Simulation summary

* Ti6Ga2C (space group P4/mmm): DFT-PBEsol (remark: without LO-TO splitting) ω_max(Γ) 724 cm⁻¹
* ZrTaRu2 (space group P4/mmm, no. 123): SevenNet-0 (machine-learned potential) C44 19.41 GPa, Poisson's ratio (Hill) 0.443, polycrystalline P-wave velocity 4.115 km s⁻¹, polycrystalline transverse sound velocity 1.316 km s⁻¹, Debye temperature derived from elastic moduli 173.7 K
* CuPt-type InGaP2, +3% (10-10) biaxial strain, out-of-plane dimension fixed: GFN1-xTB (tight binding) E_strained − E_unstrained 21.21 meV atom⁻¹, mean in-plane stress (negative in compression) 4.380 GPa
* rutile SnO2 (space group P42/mnm, no. 136): PET-MAD-S 1.6+D3(BJ) (machine-learned potential) volume per atom 12.0 A^3/atom; vs expt.: volume = 11.97 Å³/atom (diffraction)
* In6PSb3As2 (space group C2): r2SCAN+D3(BJ) volume per atom 30.7 A^3/atom
* LuCuSnS3 (space group P21/m, no. 11): SevenNet-l3i5 (machine-learned potential) E_f -1.05 eV atom⁻¹
* CsIrO2 (space group P-3m1, no. 164): SevenNet-l3i5 (machine-learned potential) bulk modulus B0 150 GPa
* Hf3S2 (space group I4/mmm, no. 139): PET-OMAD-S (machine-learned potential) (remark: doubtful: it includes the strain energy of another functional's geometry) E_f -1.22 eV atom⁻¹
* In7P5Sb2 (space group R3m, no. 160): DFT-PBEsol C44 23.08 GPa, Poisson's ratio (Hill) 0.304, Vickers hardness (empirical model) 3.890 GPa, polycrystalline P-wave velocity 4.227 km s⁻¹, polycrystalline transverse sound velocity 2.244 km s⁻¹, Debye temperature derived from elastic moduli 246.2 K
* YAgS2 (space group C2): DFT-HSE06 calculated E_gap 2.23 eV
* Cs2K3NaH4F2 (space group C2, no. 5): r2SCAN+D4 calculated E_gap 3.58 eV
* Hf2CSe (space group R-3m, no. 166): r2SCAN-L density of electronic states g(E) within roughly 0.2 eV on either side of the Fermi level 0.299 states/eV per atom, average electron speed at the Fermi level 3.496 10⁵ m/s
* CaMg2P2O8 (space group P-3), on the lattice of SrMg2P2O8: DFT-HSE06 calculated direct gap Eg,dir 6.528 eV
* TlInTe2 (space group I-4m2, no. 119), fixed CsInTe2 cell: evGW0@r2SCAN calculated E_gap 1.20 eV; vs expt.: unstrained TlInTe2 (I4/mcm): band gap = 0.86 eV (indirect)
* Co2NiAl3 (space group C2/m), -1.5% biaxial strain in the (001) plane: DFT-HSE06 calculated E_gap 0.00 eV
* zincblende ZnSe (space group F-43m, no. 216): TPSSh calculated direct gap Eg,dir 2.183 eV; vs expt.: band gap = 2.71 eV (zincblende, 300 K)
* wolframite InTaO4 (space group P2/c): G0W0+BSE binding energy of the lowest Q = 0 exciton 0.749 eV, excitation energy of the lowest-lying bright excitonic state 4.964 eV, real part of the complex refractive index at 589 nm with excitonic effects 2.158
* B2 MnPd (space group Pm-3m, no. 221), +1.2% biaxial strain parallel to (001): rev-vdW-DF2 (remark: not the ground state) calculated E_gap 0.00 eV; vs expt.: unstrained MnPd (P4/mmm): band gap = 0 eV (metallic, no gap)
* BaPbBO3Br (space group P3, no. 143), -2.4% biaxial strain parallel to (0001): GLLB-SC calculated E_gap 6.89 eV
* AgCuMgSiTe4 (space group I-4, no. 82), fixed AgCuCdSiTe4 cell: DFT-r2SCAN average nearest-neighbor distance 2.620 angstrom, average of the 4 shortest interatomic distances from the Mg site 2.844 angstrom
* La2OTe2 (space group Ibam, no. 72): DFT-r2SCAN density ρ 6.399 g cm⁻³, average nearest-neighbor distance 2.771 angstrom, a 6.900 angstrom, cell parameter along the b axis 13.04 angstrom, c lattice constant 6.336 angstrom, mean separation ⟨d⟩ between tellurium and its 7 closest neighbors 3.365 angstrom
* AgAsSe (space group P-3m1, no. 164): DFT-HSE06 density of electronic states g(E) within roughly 0.2 eV on either side of the Fermi level 0.317 states/eV per atom
* MgSc2O (space group R-3m, no. 166): MACE-MPA-0 (machine-learned potential) lowest Γ-point phonon frequency excluding acoustic modes (imaginary reported as negative) 136.1 cm⁻¹
* SrZn3Ga (space group I4mm, no. 107): DFT (LDA) density of electronic states g(E) within roughly 0.2 eV on either side of the Fermi level 0.446 states/eV per atom
* HfRhPt (space group Imm2): DFT-PBEsol lowest Γ-point phonon frequency excluding acoustic modes (imaginary reported as negative) 84.36 cm⁻¹
* Ba4SbAs (space group P4/mmm, no. 123): PET-OMat-S (machine-learned potential) E_f -0.86 eV atom⁻¹
* AgYTe2 (space group R3m, no. 160): DFT-PBEsol hole effective mass mh* harmonically averaged over directions 0.358 m_0, C11 40.34 GPa, C12 25.73 GPa, C13 12.50 GPa, C33 24.37 GPa
* γ-MgAgSb: PET-OMAD-S (machine-learned potential) volume per atom 22.6 A^3/atom; vs expt.: MgAgSb (I-4c2): volume = 22.27 Å³/atom (diffraction)
* Cs3RbS2 (space group P-4m2, no. 115), P = 0.5 GPa: PBE0 volume per atom 42.6 A^3/atom
* Eu2Cu2SiGe (space group P-6m2, no. 187): DFT-PBEsol lowest Γ-point phonon frequency excluding acoustic modes (imaginary reported as negative) 78.48 cm⁻¹
* SnSi4 (space group Imma, no. 74): DFT-r2SCAN density of electronic states g(E) within roughly 0.2 eV on either side of the Fermi level 0.091 states/eV per atom, Hill-averaged shear modulus GH 50.19 GPa, isotropic Young's modulus in the Voigt–Reuss–Hill (VRH) scheme 125.0 GPa, Poisson's ratio (Hill) 0.246, Vickers hardness (empirical model) 7.579 GPa, polycrystalline P-wave velocity 6.623 km s⁻¹
* YZr3 (space group Pmm2): DFT-PBEsol (remark: doubtful: the average over energy may be far from the value at the Fermi level itself, and can even change the other way) density of electronic states g(E) within roughly 0.2 eV on either side of the Fermi level 0.946 states/eV per atom, average electron speed at the Fermi level 2.659 10⁵ m/s